Computed values

Calculations on MoWTe2Se2 (P-6m2) (carriers: electrons, per-atom: 0.05) with r2SCAN yield a superconducting critical temperature T_c with 0.05 added electrons per atom in r2SCAN of 2.4 K, a r2SCAN superconducting transition temperature from anisotropic theory with 0.05 added electrons per atom of 2.6 K, a r2SCAN electron-phonon coupling constant λ at a doping of 0.05 electrons per atom of 0.58 and an ω_log (r2SCAN, electron doping of 0.05 e/atom) of 11.1 meV.

Calculations on Al2MgSiP4 (Pmc2_1) with r2SCAN (remark: without LO-TO splitting) yield an ω_max(Γ) of 493 cm^-1.

Calculations on GaMnBiO5 (P-1) with r²SCAN+U yield a MFP above which phonons contribute half of κ_L at 300 K from the Boltzmann transport equation with r²SCAN+U of 33.8 nm and a r2SCAN+U BTE 4ph share of heat-carrying phonon scattering at T = 300 K of 12.8 %.

With r²SCAN+U, we obtain for FeTiO3 (P-1) a bulk modulus of 185 GPa. When FeTiO3 (R-3) is measured, the bulk modulus is 177 GPa (high-pressure X-ray diffraction).

With HSE06, we obtain for Al4Cu4Si7P12Se4 (P1) a theoretical direct gap E_g^dir of 2.22 eV, a theoretical E_g^SOC of 2.02 eV, a density ρ of 3.44 g/cm³ and a signed distance to the hull of all other phases (positive above) of 23 meV atom⁻¹.

With rev-vdW-DF2, we obtain for GaSb(BO3)2 (R-3) a volume of 10 Å³ per atom.

Calculations on LiTiNbPd (P4/nmm) (spin-orbit: if heavy) with linear response in r²SCAN yield an electron-phonon coupling constant of 0.55.

Calculations on TaHfN2 (P6_3/mmc) with r2SCAN yield a shear modulus of 147 GPa and a Young modulus of 381 GPa.

With Meep, on r²SCAN, we obtain for SnPdSe (Pca2_1) a WGP extinction ratio at 365 nm of 31.1 dB and a wire-grid transmittance T at λ = 365 nm of 67 %.

With r2SCAN, we obtain for Ba3Bi4O12 (Im-3m) a phonon-limited resistivity at 300 K along the most conductive direction (r2SCAN) of 47.98 uOhm cm, a resistivity ratio of the least conductive to the most conductive direction at the r2SCAN level of 1.00, a phonon contribution to the resistivity at 77 K (Ziman formula, r2SCAN meta-GGA) of 1.83 uOhm cm, a phonon-limited temperature coefficient of resistivity α (r2SCAN, 300 K) of 0.512 % per K, a Drude momentum relaxation time at T = 300 K calculated with r²SCAN of 10.5 fs and a ħω_p (r²SCAN) of 3.12 eV.

With evGW0, we obtain for Mg3N2 (Ia-3) a theoretical band gap of 3.4 eV. As measured, Mg3N2 (Ia-3) has a band gap of 2.8 eV.

Calculations on TbB3O6 (terbium metaborate) (Ibam) with r2SCAN yield a signed distance to the hull of all other phases (positive above) of 27 meV atom⁻¹.

Calculations on CuBe2BS4 (I-4) with r2SCAN yield a density ρ of 3.20 g/cm³, a signed distance to the hull of all other phases (positive above) of 39 meV atom⁻¹ and an E_coh of 4.48 eV per atom.

With HSE06, we obtain for MnGeN2 (manganese germanium nitride) (I-42d) a theoretical direct gap E_g^dir of 3.15 eV and a theoretical E_g^SOC of 2.66 eV. When MnGeN2 (Pna21) is measured, the band gap is 2.5 eV (powder, diffuse reflectance).

With r2SCAN, we obtain for the (011) facet of Hg2K (Imma) (differently terminated) (remark: perhaps lowered by a distortion) a surface energy γ of 0.3 J/m^2.

Calculations on KHf2SbS6 (C2/m) with r²SCAN+rVV10 yield a volume of 28 Å³ per atom.

Calculations on ThAl2Ba3O8 (P2_1) (temperature: 600) with HSE06 yield a BTE-calculated κ_latt in the direction of easiest heat flow at 600 K (DFT-HSE06) of 1.17 W/(m·K), an isotropic average of κ_l at 600 K in the absence of isotopic disorder (HSE06 Boltzmann transport calculation) of 1.02 W/(m·K), a four-phonon scattering fraction for heat-carrying phonons at 600 K (BTE, HSE06) of 14.8 %, a MFP below which phonons contribute 50% of κ_lat at 600 K (HSE06, BTE) of 6.2 nm, an a-axis lattice thermal conductivity at 600 K (BTE, HSE06) of 1.17 W/(m·K) and a κ_ph,b (600 K, HSE06 BTE) of 0.91 W/(m·K).

Calculations on ZnAs2Cl2 (P-3m1) with r²SCAN with the gap of HSE06, with independent particles yield an Im(ñ) of the film at 193 nm of 1.43 and a film n at 193 nm of 1.81.

Calculations on Cu9Cd3GeSb3S13 (R3) with HSE06 yield a theoretical band gap of 2.2 eV.

Calculations on Sr3(AsO4)2 (R-3m) with r2SCAN yield a formation enthalpy of -2.5 eV per atom. When it is measured, the formation enthalpy is -800.7 kcal/mol (single crystal, 298 K).

With HSE06, on the structure from r²SCAN+U, of the electrons alone, at long wavelengths, we obtain for FeMnF5 (C2/c) a refractive index anisotropy (Δn) of 0.132 and an index of refraction (n) of 1.602.

Calculations on rock-salt LaTe (Fm-3m) (wavelength: 633, thickness: 10) with PBEsol yield a smallest principal plasma frequency ħω_p of 4.98 eV, a principal plasma energy ratio ħω_p,mid/ħω_p,max of 1, a reflectance (633 nm) of 28 %, a −Re(ε)/Im(ε) at a wavelength of 633 nm of 0.00, a CIELAB L* of 52 and a colour coordinate a* of 13.

Calculations on AlN (aluminum nitride) (P6_122) with GW (G0W0@r²SCAN) yield a theoretical band gap of 2.5 eV. Experimentally, AlN (phase not stated) has a band gap of 6.2 eV (298 K, second group's measurement, ±0.1 eV, optical absorption).

Calculations on Cd3Li2Cl8 (C2/m) with an optimally tuned hybrid with spin-orbit coupling yield a theoretical band gap of 6.8 eV.

With Boltzmann equation in PET-OMat, on a structure that the potential relaxed and DFT didn't, we obtain for In2Mn2O7 (Fd-3m) (temperature: 300) a mean LTC at 300 K (phonon Boltzmann equation, machine-learned force field) of 3.45 W/(m·K), a lattice thermal conductivity (LTC) along the highest-LTC direction, MLFF-based BTE, 300 K of 3.45 W/(m·K), a lowest principal lattice thermal conductivity (LTC) at 300 K from a phonon BTE calculation with a machine learning potential (MLP) of 3.45 W/(m·K), a κ_L,max/κ_L,min at 300 K (MLIP, BTE) of 1.00, a MLIP-BTE average κ_lat at 300 K with no isotope scattering of 3.45 W/(m·K) and a mean relative phonon linewidth at 300 K (BTE, machine-learning potential) of 4.13 %.

Calculations on Nb5SiAs2 (I4/mcm) with r2SCAN yield a density ρ of 8.20 g/cm³, a signed distance to the hull of all other phases (positive above) of 8 meV atom⁻¹, an E_coh of 6.00 eV per atom and an electronic DOS g(E_F) of 0.46 per eV per atom.

Calculations on RhH3 (C2/m) with r²SCAN+rVV10 yield a volume of 7 Å³ per atom.

Calculations on Zr3Nb2Ge3 (P63/mcm) with r2SCAN yield a shear modulus of 71.9 GPa and a Young modulus of 186 GPa.

With r2SCAN, we obtain for InCd12Na (P-6) a density ρ of 7.97 g/cm³, a signed distance to the hull of all other phases (positive above) of 44 meV atom⁻¹, an E_coh of 1.17 eV per atom and an electronic DOS g(E_F) of 0.31 per eV per atom.

With HSE06, we obtain for WAsS2 (P3) a theoretical band gap of 1.3 eV.

Calculations on the (01-11) facet of In2Te (P-3m1) with r²SCAN+rVV10 yield a surface energy γ of 0.4 J/m^2.

Calculations on Ni4BaO8 (R-3m) with r²SCAN+U yield a volume of 14 Å³ per atom.